First-principles data

| compound | symmetry | case | functional | remark | result | experiment |
|---|---|---|---|---|---|---|
| AgSbS | Pnma | - | r2SCAN+rVV10 | - | calculated widest DOS gap near the Fermi level EF 0.257 eV; calculated highest occupied to lowest unoccupied eigenvalue gap 0.257 eV | - |
| monoclinic SnGe₆STe₆ | Cm, No. 8 | - | sX-LDA | - | calculated widest DOS gap near the Fermi level EF 0.583 eV; calculated highest occupied to lowest unoccupied eigenvalue gap 0.583 eV | - |
| monoclinic Sn₃Si₃N₈ | C2, No. 5 | neutral missing N atom (V_N) (site 1 of 4), calculated in a cell of 28 atoms | r2SCAN0 | doubtful | calculated widest DOS gap near the Fermi level EF 1.858 eV | - |
| rhombohedral Zn₇S₆Te | R3m, No. 160 | neutral missing S atom (V_S) (site 4 of 6), calculated in a cell of 42 atoms | HSE06 | - | calculated widest DOS gap near the Fermi level EF 0.998 eV; calculated highest occupied to lowest unoccupied eigenvalue gap 0.998 eV | - |
| tetragonal GaZn₂LiO₄ | I4̄2m, No. 121 | neutral missing Li atom (V_Li), calculated in a cell of 32 atoms | r2SCAN+D3(BJ) | - | calculated widest DOS gap near the Fermi level EF 2.278 eV; calculated highest occupied to lowest unoccupied eigenvalue gap 0.000 eV | - |
| ZrSnSe4 | I-4 | Nb substituting for Sn, 1 in 5 | HSE06 | - | calculated widest DOS gap near the Fermi level EF 1.819 eV; calculated highest occupied to lowest unoccupied eigenvalue gap 0.000 eV | - |
| monoclinic Cd₆S₅Se | P2/m, No. 10 | neutral Cd self-interstitial (Cdᵢ), calculated in a cell of 48 atoms | HSE06 | - | calculated widest DOS gap near the Fermi level EF 0.861 eV; calculated highest occupied to lowest unoccupied eigenvalue gap 0.000 eV | - |
| pyrite-type magnesium peroxide | - | B on the O site (B_O), 12.5% B substitution | DD-RSH-CAM | - | calculated widest DOS gap near the Fermi level EF 4.227 eV; calculated highest occupied to lowest unoccupied eigenvalue gap 4.227 eV; M_tot per cell 1 μ_B; maximum local spin moment 0.298 μ_B | MgO2 (Pa-3): optical gap = 4.41 eV (nanostructure, UV-Vis absorption) |
| wurtzite-stannite Cu₂MgSiS₄ | - | - | DD-RSH-CAM | - | calculated widest DOS gap near the Fermi level EF 3.804 eV; calculated highest occupied to lowest unoccupied eigenvalue gap 3.804 eV | band gap = 3.2 eV (powder, UV/Vis/NIR diffuse reflectance) |
| Ga3AlN3P | R3m | - | HSE06 | - | calculated widest DOS gap near the Fermi level EF 0.912 eV; calculated highest occupied to lowest unoccupied eigenvalue gap 0.912 eV | - |
| orthorhombic Ga₂In₄PAs₅ | Pmm2, No. 25 | Sb on the As site (Sb_As) (site 3 of 5), substitution level 1/10 | HSE06 | - | calculated widest DOS gap near the Fermi level EF 0.554 eV; calculated highest occupied to lowest unoccupied eigenvalue gap 0.554 eV | - |
| rhombohedral AlKC₂O₆ | R3̄, No. 148 | - | TASK | - | calculated widest DOS gap near the Fermi level EF 6.332 eV; calculated highest occupied to lowest unoccupied eigenvalue gap 6.332 eV | - |